Calculated properties

| Crystal | Space group | Case | Method | Remark | Result | experimental value |
|---|---|---|---|---|---|---|
| CdZn(SCN)4 | P-1 | - | DD-r2SCANH with spin-orbit coupling | - | theoretical bandgap energy 5.7 eV | - |
| trigonal Pb₂(BF₄)F₃ | P31m, No. 157 | - | r2SCAN | - | net magnetic moment μ 0.0 μ_B/atom | - |
| orthorhombic Na₆MgCH₄I₈ | Pmm2, No. 25 | - | r2SCAN | - | net magnetic moment μ 0.0 μ_B/atom | - |
| trigonal MgAlAsTe | P3m1, No. 156 | - | HSE06 | - | theoretical bandgap energy 1.0 eV | - |
| tetragonal KPb₂Br₅ | I4/mcm, No. 140 | - | DD-r2SCANH with spin-orbit coupling | - | DD-r²SCANH direct–fundamental gap difference E_g,dir − E_g 0.07 eV | - |
| orthorhombic NaBe₄P₃ | Cmcm, No. 63 | - | r2SCAN, of the electrons alone, at long wavelengths | - | birefringence 0.045; refractive index n 2.885 | - |
| PdPt2 | P63/mmc | - | PBEsol | - | logarithmic average phonon frequency ω_log 12.1 meV; defect-free London length λ_L 37 nm; superconducting coherence length in the clean limit 707 nm; twice the first moment of the Eliashberg function α²F(ω) 88 meV² | - |
| tetragonal CaY₂Se₄ | I-42d, No. 122 | - | DD-r2SCANH with spin-orbit coupling | - | DD-r²SCANH direct–fundamental gap difference E_g,dir − E_g 0.00 eV | - |
| tetragonal CaY₂Sb₂Te₃ | I4/mmm, No. 139 | - | r2SCAN | - | net magnetic moment μ 0.0 μ_B/atom | - |
| orthorhombic Ta₂Nb | Fmmm, No. 69 | - | PBEsol | - | logarithmic average phonon frequency ω_log 13.1 meV; defect-free London length λ_L 33 nm; superconducting coherence length in the clean limit 38 nm; superconducting gap variation over the Fermi surface 23 %; twice the first moment of the Eliashberg function α²F(ω) 241 meV² | - |
| trigonal Hf₂C | P-3m1, No. 164 | - | r2SCAN | - | formation energy from the elements -0.7 eV per atom | - |
| YCoGa2 | Cmcm | - | PBEsol | - | bulk resistivity at room temperature 51 uOhm cm | - |
| LiCuS4 | P2/m | - | r2SCAN | - | transparency bandwidth above the lowest plasmon energy 0.28 eV; photon-energy span of the hyperbolic band 0.40 eV; chroma C* 28; CIE L* 60; a* value 6; b* 28 | - |
| tetragonal TiVGe | I4/mmm, No. 139 | - | r2SCAN | - | mass per unit volume 6.34 g/cc; cohesive energy E_c 5.04 eV per atom; density of states at the Fermi energy 0.52 per eV per atom | - |
| 2H-cadmium iodide | - | - | r2SCAN+D4 | - | net magnetic moment μ 0.0 μ_B/atom | - |
| NbW2MoS8 | Pmm2 | - | r2SCAN, from the optical spectrum | - | intraband plasma energy ħω_p 1.72 eV | - |
| tetragonal sodium aluminate | I-42d, No. 122 | - | r2SCAN | - | V/N 12 Å³/atom | - |
| tetragonal copper(I) vanadate | I-42m, No. 121 | temperature: 900, doping: 19 | scattering in proportion to the density of states in r2SCAN | - | Seebeck coefficient at 900 K and an electron concentration of 10¹⁹ cm⁻³ (scattering rate proportional to the DOS) -320 μV K⁻¹; p-type Seebeck coefficient S (10¹⁹ cm⁻³, 900 K, DOS-proportional scattering) 594 μV K⁻¹ | - |
| tetragonal LaPdAl₃ | I4mm, No. 107 | element: Pd | r2SCAN | - | mean Pd 3d5/2 core-level shift due to screening 0.79 eV | - |
| triclinic Hg₂SnCl₆ | P-1, No. 2 | - | r2SCAN | - | formation energy from the elements -0.9 eV per atom | - |
| tetragonal Cs₂NaNbS₄ | I-42m, No. 121 | - | r2SCAN+rVV10 | - | net magnetic moment μ 0.0 μ_B/atom | - |
| Na2PtO2 | Immm | - | G0W0 with spin-orbit coupling | - | theoretical bandgap energy 3.6 eV | - |
| shandite Rh₃Sn₂S₂ | R-3m, No. 166 | - | r2SCAN+rVV10 | - | formation energy from the elements -0.6 eV per atom | - |
| orthorhombic Sb₂O₂(CO₃) | C222₁, No. 20 | - | HSE06 | - | theoretical minimum vertical gap between the valence and conduction bands 3.71 eV | - |
| orthorhombic Na₂BaUOS₄ | Imm2, No. 44 | - | HSE06 | - | theoretical bandgap energy 1.9 eV | - |
| pilsenite (Bi₄Te₃) | - | - | r2SCAN, with a core hole | - | site-averaged tellurium 3d5/2 XPS binding energy calculated with a core hole 572.95 eV; range of Te 3d5/2 core-level binding energies across sites 0.15 eV | - |
| rhombohedral ScTa₄C₃ | R-3m, No. 166 | - | PBEsol | - | theoretical bandgap energy 0.0 eV | - |
| scheelite-type barium molybdate | - | - | r2SCAN, of the electrons alone, at long wavelengths | - | refractive index n 1.837; birefringence 0.007 | - |
| tetragonal CaLa₂InH | P4/mmm, No. 123 | - | r2SCAN | - | net magnetic moment μ 0.2 μ_B/atom | - |
| mitrofanovite Pt₃Te₄ | - | - | rev-vdW-DF2 | - | V/N 24 Å³/atom | volume 23.21 Å³/atom (diffraction) |
| Li2UO4 | Pbam | - | r2SCAN | - | net magnetic moment μ 0.0 μ_B/atom | - |
| monoclinic PbSi₂O₆ | C2, No. 5 | - | r2SCAN | or more | energy of the next band above the CBM at the same k-point, relative to the CBM 5.00 eV; smallest splitting between the lowest and next conduction bands near the conduction band minimum 5.00 eV | - |